Calculated properties

compound; symmetry; system; functional; result; lab value
Sr4LaRh12; I-4m2; -; r2SCAN; "maximum magnetic moment on an individual atom 0.30 μB; volume magnetization μ_0M 0.07 T; Fermi-level spin polarization magnitude 5 %; ferromagnetic stabilization energy relative to the lowest competing magnetic order 1 meV per magnetic atom"; -
vacancy-ordered double perovskite Rb2SnCl6; Fm-3m; gap: HSE06, wavelength: 589, thickness: 500; r2SCAN with independent particles and HSE06's gap, at long wavelengths; "index of refraction n(λ → ∞) at the independent-particle level 1.71; zero-frequency birefringence at the independent-particle level 0.000"; refractive index = 1.658 (at 589 nm)
F3 Fe1 Na4 O2; #12; -; r2SCAN+U; formation energy -2.5 eV per atom; -
Zn2GaSbN4; Pmn21; gap: HSE06, wavelength: 589, thickness: 500; r2SCAN+D4 with independent particles and HSE06's gap, where absorption reaches 1 per μm; absorption onset (α = 1 μm⁻¹) 1.90 eV; -
Al3 Cu5 Li12; #123; spin-paired calculation; PBE; "mass per unit volume 2.46 g/cm3; energy of cohesion 2.46 eV per atom; electronic density of states at the Fermi level N(E_F) 0.40 per eV per atom"; -
Cr4 Mn5 Sn2; #166; -; PBEsol; magnetization M 0.0 μ_B/atom; -
BaHfSe3; P63/mmc; -; HSE06+D3; formation energy -1.9 eV per atom; -
Zn2SiS4; Pmc21; -; r2SCANh; average volume per atom 21 Å3/atom; -
Ni2 Tl1 Y1; #51; -; r2SCAN; calculated bandgap energy 0.0 eV; -
Cl6 Cs3 Tl1; #216; -; r2SCAN; bulk modulus B_0 14 GPa; -
N1 Os1 Re3; #164; -; r2SCAN; "shear modulus G 236 GPa; modulus of elasticity in tension 595 GPa"; -
B1 F3 Ga2 O3; #155; -; r2SCAN; magnetization M 0.0 μ_B/atom; -
Ba1 O6 Pb1 V2; #225; -; PBE; formation energy -2.3 eV per atom; -
Ba1 Br3 Cs1; #62; -; r2SCAN; calculated bandgap energy 5.3 eV; -
silver gallium selenide (AgGaSe2); #115; -; r2SCAN+rVV10; formation energy -0.5 eV per atom; AgGaSe2 (I-42d): formation enthalpy = -239.4 kJ/mol (298 K, EMF)
Cu1 Sn1 Y1; #194; -; r2SCAN; average volume per atom 22 Å3/atom; -
Ta4W2OsSi2; I4/mcm; no spin; PBE; formation energy -0.3 eV per atom; -
Cl2 Cu3 O10; #166; -; r2SCAN+rVV10; average volume per atom 13 Å3/atom; -
Tl2ReO2F4; C2/m; -; r2SCAN+rVV10; "mass per unit volume 8.17 g/cm3; ΔE vs. competing phases 29 meV/atom; energy of cohesion 4.44 eV per atom"; -
Li3Bi; P63/mmc; -; PBE; "mass per unit volume 4.50 g/cm3; ΔE vs. competing phases 7 meV/atom; energy of cohesion 2.38 eV per atom"; Li3Bi (Fm-3m): density = 5.06 g/cm³
Ca3 Cl3 P1; #221; -; r2SCAN; average volume per atom 26 Å3/atom; volume = 26.22 Å³/atom (diffraction)
arsenic telluride (As2Te3); #1; -; rev-vdW-DF2; magnetization M 0.0 μ_B/atom; -
K3OsNb2O9; P-3m1; -; r2SCAN; "maximum magnetic moment on an individual atom 1.16 μB; volume magnetization μ_0M 0.00 T"; -
As2 Ca1 Mg1 Zn1; #156; missing As atom (V_As); r2SCAN, against HSE06's band edges; "E_C − E_D 0.54 eV; acceptor energy level E_A measured from the top of the valence band 1.20 eV; ionization energy of the deepest defect level, measured from the nearer band edge 0.54 eV"; -